First-principles data

NaAgI6 in P-1, +0.75% (001) biaxial strain / DFT-r2SCAN (remark: doubtful) / hole eff. mass (directional harmonic avg.) 0.978 m_e
Lu3RuGa2Zn3 in P-62m / r2SCAN+SOC / enthalpy of formation -0.47 eV per atom
TlSe-type InGaSe2 in I4/mcm, P4/ncc before relaxation / MACE-MPA-0 (machine-learned potential) / mean atomic volume 28.4 Å³ per atom
GeBi2Te4 in I-4m2 / optB88-vdW / mean atomic volume 35.3 Å³ per atom; vs expt.: GeBi2Te4 (R-3m): volume 29.61 Å³/atom (diffraction)
Rb2NbVS4 in P-6m2 / DFT-PBEsol / shear modulus (VRH average) 49.03 GPa / VRH-averaged elastic modulus E 120.7 GPa / single-crystal elastic constant C11 136.8 GPa / single-crystal elastic constant C12 48.28 GPa / single-crystal elastic constant C13 31.25 GPa
Tl2Te5 in Cmc21 / DFT (LDA) (remark: doubtful: it includes the strain energy of another functional's geometry) / enthalpy of formation -0.01 eV per atom
W3MoSe8 in P-6m2 / HSE06+D3(BJ) / computed smallest direct gap 1.692 eV
Sn3Si3C4Ge2 in Cm, +0.8% (001) biaxial strain / DFT-PBEsol / density of states within about 0.4 eV of the Fermi energy 0.180 states/eV per atom / strain energy per atom 1.246 meV/atom / ⟨σ∥⟩ (tension positive) 1.558 GPa
CuIn5 in P4/mmm, -4.5% (100) biaxial strain, out-of-plane dimension fixed / DFT (LDA) / density of states within about 0.2 eV of the Fermi energy 0.415 states/eV per atom / strain energy per atom 36.53 meV/atom / ⟨σ∥⟩ (tension positive) -6.904 GPa
NaBrI6 in R-3m / PET-OMat-S (machine-learned potential) / enthalpy of formation -0.51 eV per atom
C10H14O4Pt in P-1, -1% (001) biaxial strain / GLLB-SC / computed smallest direct gap 3.938 eV
bismuth dioxide in C2/c / DFT-r2SCAN / mean atomic volume 14.3 Å³ per atom; vs expt.: volume 13.98 Å³/atom (diffraction)
CsRbH2 in P4/mmm, -2.4% (110) biaxial strain / GW (G₀W₀@PBE) / computed band gap 4.55 eV
Ba3ZnO4 in Amm2 / DFT-r2SCAN / median ħω of optical transitions 7.555 eV
AgHg2InS4 in Pmn21 / DFT-r2SCAN / mean atomic volume 25.3 Å³ per atom
Ti2Cu3Ag3 in Pmm2, -1.2% biaxial strain in the (001) plane / EAM (force field) / strain energy per atom 2.172 meV/atom / ⟨σ∥⟩ (tension positive) -1.873 GPa
ZrCoSi in Pnma, +1.2% (010) biaxial strain / r2SCAN+rVV10 / density of states within about 0.4 eV of the Fermi energy 0.657 states/eV per atom / strain energy per atom 4.129 meV/atom / ⟨σ∥⟩ (tension positive) 3.696 GPa
Mn8Ge in I4/mmm / DFT (LDA) / density of states within about 0.2 eV of the Fermi energy 1.228 states/eV per atom
Hf3TiBi2As2 in P-3m1, P-3m1 ordering, 50% unlike pairs / PET-MAD-S 1.6 (machine-learned potential) / shear modulus (VRH average) 58.02 GPa / VRH-averaged elastic modulus E 146.8 GPa / max. Γ phonon freq. (computed cell) 276.5 cm^-1 / relative energy E_rel (reference: P3m1 ordering) -1.135 meV/atom / ν_VRH 0.265 / longitudinal acoustic velocity (polycrystalline average) 4.061 km/s
C6F15P in R-3, at a pressure of 3 GPa / r2SCANh / computed band gap 5.95 eV
La4CuAg5 in Amm2 / DFT-r2SCAN / enthalpy of formation -0.25 eV per atom
Ba2NiP2 in I4/mmm, at a pressure of 2 GPa / DFT-r2SCAN (remark: doubtful: the average over energy may be far from the value at the Fermi level itself, and can even change the other way) / density of states within about 0.2 eV of the Fermi energy 0.304 states/eV per atom
Ga4TeS3 in Pm, strained +3.38% in shear between [100] and [010] / LC-ωPBE / computed smallest direct gap 6.667 eV
CrB-type YGe / DFT-PBEsol / bulk modulus B0 87 GPa
TiCrAl6 in P4/mmm / DFT (LDA) / density of states within about 0.2 eV of the Fermi energy 0.583 states/eV per atom / spin polarization near EF 40.05 % / maximum atom-resolved spin moment 0.878 Bohr magnetons
Co10NiPtAl4 in Imm2 / SOGGA / magnetic moment per atom 0.81 μB per atom
Nb3Pt2 in P63/mmc / revTPSS / density of states within about 0.2 eV of the Fermi energy 0.897 states/eV per atom
Ta2WMoSe8 in P-6m2, -1.6% uniaxial strain parallel to [11-20] / r2SCAN+D3(BJ) / c-axis length 25.96 angstrom / density 8.344 g/cm^3 / average nearest-neighbor distance 2.551 angstrom / shortest bond length from Ta to its first coordination sphere 2.568 angstrom / longest Ta bond length in the first coordination shell 2.582 angstrom / mean strain normal to the load axis 0.307 %
CaCu2Zn3O6 in P31m / DFT (LDA) / density of states within about 0.4 eV of the Fermi energy 0.510 states/eV per atom / spin polarization near EF -32.48 % / maximum atom-resolved spin moment 0.580 Bohr magnetons
Mo2CrPdN in P4/mmm / DFT-PBEsol / enthalpy of formation -0.24 eV per atom
Fe2CoPd9 in P4/mmm / BEEF-vdW / magnetic moment per atom 0.96 μB per atom
Hf6NO in R-3 / DFT-PBEsol / density of states within about 0.2 eV of the Fermi energy 0.501 states/eV per atom / shear modulus (VRH average) 85.83 GPa / VRH-averaged elastic modulus E 218.2 GPa / single-crystal elastic constant C11 266.8 GPa / single-crystal elastic constant C12 106.8 GPa / single-crystal elastic constant C13 105.8 GPa